{"formula": "LaSb", "sg": "P-6m2", "case": "(11-22) surface", "xc": "r2SCAN meta-GGA", "IP [eV]": 3.92}
{"formula": "pseudobrookite TiGa₂O₅", "xc": "HSE06 hybrid DFT", "ΔEf [eV atom⁻¹]": -2.39}
{"formula": "rhodium(III) oxide (Rh₂O₃)", "sg": "R-3c, #167", "xc": "DD-RSH-CAM with spin-orbit coupling", "computed smallest vertical gap relative to the band gap Eg, both from DD-RSH-CAM [eV]": 0.18}
{"formula": "ZrCs₂Te₃", "sg": "P2₁/c, #14", "xc": "r2SCAN meta-GGA", "bulk modulus [GPa]": 15}
{"formula": "V₃Bi₂K₃O₁₂", "sg": "C2/c, #15", "case": "temperature: 300", "xc": "r2SCAN meta-GGA", "maximum directional lattice thermal conductivity at 300 K from the Boltzmann transport equation with r2SCAN [W m⁻¹ K⁻¹]": 1.26, "Tr(κL)/3 of the isotopically pure material at 300 K (BTE, r2SCAN functional) [W m⁻¹ K⁻¹]": 1.01, "four-phonon contribution to the total scattering rate of heat-carrying phonons at 300 K (BTE, r2SCAN) [%]": 19.5, "r2SCAN BTE mean free path Λ50 at 50% thermal conductivity accumulation at 300 K [nm]": 6.6, "r2SCAN phonon thermal conductivity in the a direction at 300 K from Boltzmann transport theory [W m⁻¹ K⁻¹]": 0.92, "lattice thermal conductivity along the b axis at 300 K (BTE, r2SCAN) [W m⁻¹ K⁻¹]": 0.85}
{"formula": "Be₂SiCN₄", "sg": "I-42m, #121", "xc": "r2SCAN meta-GGA", "ε∞ (r2SCAN)": 4.52}
{"formula": "W₆Nb₈O₇", "sg": "P4/mmm, #123", "xc": "r2SCAN meta-GGA", "volumetric mass density [g/cm³]": 11.36, "energy relative to competing phases [meV atom⁻¹]": 75, "cohesive energy (E_coh) [eV atom⁻¹]": 7.09, "DOS(EF) [per eV per atom]": 0.28}
{"formula": "GaY₄Se₃", "sg": "I4/mmm, #139", "case": "spin-orbit: if heavy", "xc": "r2SCAN meta-GGA", "phonon contribution to the resistivity at T = 300 K along the best-conducting axis [micro-ohm cm]": 37.96, "ρ_max/ρ_min over crystal directions": 1.92, "phonon contribution to the resistivity at 77 K from Ziman's formula with the r2SCAN functional and any spin-orbit coupling (SOC) correction [micro-ohm cm]": 7.22, "d ln ρe-ph/dT at T = 300 K (r2SCAN, SOC-corrected where applicable) [% per K]": 0.359, "Drude relaxation time at 300 K (r2SCAN, with any spin-orbit correction) [fs]": 12.9, "plasma energy ħω_p calculated with r2SCAN, including any SOC shift [eV]": 2.89}
{"formula": "GaBeAsTe", "sg": "P3m1, #156", "case": "carriers: electrons", "xc": "HSE06 with spin-orbit coupling where it matters, at 300 K", "HSE06 electron DOS mass [m_e]": 0.24}
{"formula": "Al₃CdSiN₅", "sg": "P2₁, #4", "xc": "r2SCAN+rVV10", "rigidity modulus [GPa]": 115, "tensile modulus [GPa]": 291}
{"formula": "BaIn4Te7", "sg": "Pmn21", "xc": "r2SCAN+rVV10", "volumetric mass density [g/cm³]": 5.55, "energy relative to competing phases [meV atom⁻¹]": 45, "cohesive energy (E_coh) [eV atom⁻¹]": 3.22}
{"formula": "MnGe₂O₆", "sg": "Pnnm, #58", "xc": "r2SCAN meta-GGA", "magnetic moment per atom [μB per atom]": 0.00}
{"formula": "ZnMg₂Li₃As₃", "sg": "I-4m2, #119", "xc": "DD-RSH-CAM with spin-orbit coupling", "computed smallest vertical gap relative to the band gap Eg, both from DD-RSH-CAM [eV]": 0.00}
{"formula": "hafnium oxide (HfO₂)", "sg": "Pnma, #62", "xc": "PBE0", "computed Eg (direct) [eV]": 7.04, "computed Eg^SOC [eV]": 7.04, "volumetric mass density [g/cm³]": 8.21, "energy relative to competing phases [meV atom⁻¹]": 115, "measured": "HfO2 (monoclinic, P21/c): band gap = 6.0 eV (approximate); HfO2 (phase not stated): smallest direct gap = 5.9 eV, density = 10.1 g/cm³"}
{"formula": "CrVO2(OH)2", "sg": "Pm", "xc": "HSE06 hybrid DFT", "computed Eg (direct) [eV]": 3.21}
{"formula": "Tc₇MoZr₃Sc", "sg": "P3m1, #156", "case": "spin-orbit: if heavy", "xc": "r2SCAN with the coupling to phonons", "Sommerfeld coefficient γ (r2SCAN, SOC-corrected where applicable) [mJ/(mol K²)]": 65.81}
{"formula": "ordered Ge₀.₇₅Si₀.₂₅O₂", "sg": "Immm, #71", "xc": "r2SCAN meta-GGA", "atomic volume [A^3/atom]": 8.9}
{"formula": "scandium niobate (ScNbO₄)", "sg": "P2₁2₁2, #18", "xc": "DD-RSH-CAM with spin-orbit coupling", "computed band gap [eV]": 4.89, "measured": "ScNbO4 (monoclinic wolframite-type, P2/c): band gap = 4.8 eV (powder, UV-vis diffuse reflectance)"}
{"formula": "NbTi₂CN₂", "sg": "P-3m1, #164", "xc": "r2SCAN meta-GGA", "magnetic moment per atom [μB per atom]": 0.00}
{"formula": "cubic gallium phosphide", "xc": "MPB, on r2SCAN with the gap of HSE06", "minimum pitch between two waveguides at 1550 nm [nm]": 1233}
{"formula": "Al₂CaGe₂", "sg": "P-3m1, #164", "case": "(01-11)-oriented surface", "xc": "r2SCAN meta-GGA", "E_vac − EF [eV]": 3.56}
{"formula": "TiW3O8", "sg": "P3m1", "case": "temperature: 300, grain: 50", "xc": "Boltzmann equation in r2SCAN+U", "Tr(κph)/3 at 300 K from the phonon Boltzmann equation at the r2SCAN+U level [W m⁻¹ K⁻¹]": 14.23, "κ_lat along the lowest-conductivity axis (T = 300 K, BTE, r²SCAN+U) [W m⁻¹ K⁻¹]": 10.27, "ratio of maximum to minimum directional lattice thermal conductivity at 300 K from the Boltzmann transport equation with r2SCAN+U": 1.58, "average frequency-normalised phonon broadening at 300 K from r2SCAN+U Boltzmann transport calculations [%]": 1.09, "relative contribution of phonon coherences to the lattice thermal conductivity at 300 K (BTE, r2SCAN+U) [%]": 1.67, "average lattice thermal conductivity at 300 K for a grain size of 50 nm (r2SCAN+U) [W m⁻¹ K⁻¹]": 5.2}
{"formula": "NiBe₂O₃", "sg": "P-4m2, #115", "xc": "r2SCAN meta-GGA", "ε∞ (r2SCAN)": 6.40}
{"formula": "GaInAg₂Te₃Se", "sg": "P1, #1", "case": "temperature: 900, bands: hse06, carriers: holes, doping: 19", "xc": "strained cells' stresses (r2SCAN)", "P-wave modulus (AMSET input) [GPa]": 67}
{"formula": "ordered RbBr₀.₅Cl₂.₅", "sg": "Pmc2₁, #26", "xc": "HSE06 hybrid DFT", "computed Eg (direct) [eV]": 3.71, "computed Eg^SOC [eV]": 3.67}
{"formula": "Ta₅RhO₁₄", "sg": "P-1, #2", "xc": "r2SCAN+rVV10", "ΔEf [eV atom⁻¹]": -2.85}
{"formula": "Hf₂Ba₂Si₃O₁₂", "sg": "P2₁3, #198", "xc": "r2SCAN meta-GGA", "volumetric mass density [g/cm³]": 5.53, "energy relative to competing phases [meV atom⁻¹]": 13, "cohesive energy (E_coh) [eV atom⁻¹]": 6.81}
{"formula": "9R-BaMnO3", "sg": "R-3m", "case": "(20-25) surface", "xc": "r2SCAN+U", "surface energy σ [J m⁻²]": 1.04}
{"formula": "AlGaZnSiN₄", "sg": "I-4, #82", "case": "temperature: 600, bands: hse06, doping: 21", "xc": "Boltzmann transport at a constant relaxation time (r2SCAN's bands fitted to HSE06's, with spin-orbit coupling)", "maximum n-type power factor at 600 K (τ = 10 fs) [μW/(cm K²)]": 6.9, "peak thermoelectric power factor (PF) for electrons along the most favorable axis at 600 K with a constant relaxation time of 10 fs [μW/(cm K²)]": 7.4, "n-type power factor anisotropy at 600 K (best-axis peak over worst-axis value at the same doping)": 1.2, "CRTA Seebeck coefficient α at a p-type doping level of 10²¹ cm⁻³ and 600 K [μV K⁻¹]": 156, "hole transport effective mass at 600 K and a carrier density of 10²¹ cm⁻³ [m_e]": 1.81, "Fermi surface complexity factor at a hole concentration of 10²¹ cm⁻³ and 600 K": 2.4}
{"formula": "Be2(NH3)B2N2F4", "sg": "P1", "case": "carriers: holes", "xc": "HSE06 with spin-orbit coupling where it matters, averaged at 300 K, over all directions", "HSE06 mean hole effective mass mh* [m_e]": 0.95}
{"formula": "Ru₂Sc₂La₂KAs₂O₅", "sg": "I4/mmm, #139", "xc": "r2SCAN meta-GGA", "atomic volume [A^3/atom]": 16.1}
{"formula": "Hf₂YSrN₄", "sg": "Imma, #74", "xc": "r2SCAN meta-GGA", "volumetric mass density [g/cm³]": 9.08, "energy relative to competing phases [meV atom⁻¹]": 50, "DOS(EF) [per eV per atom]": 0.15}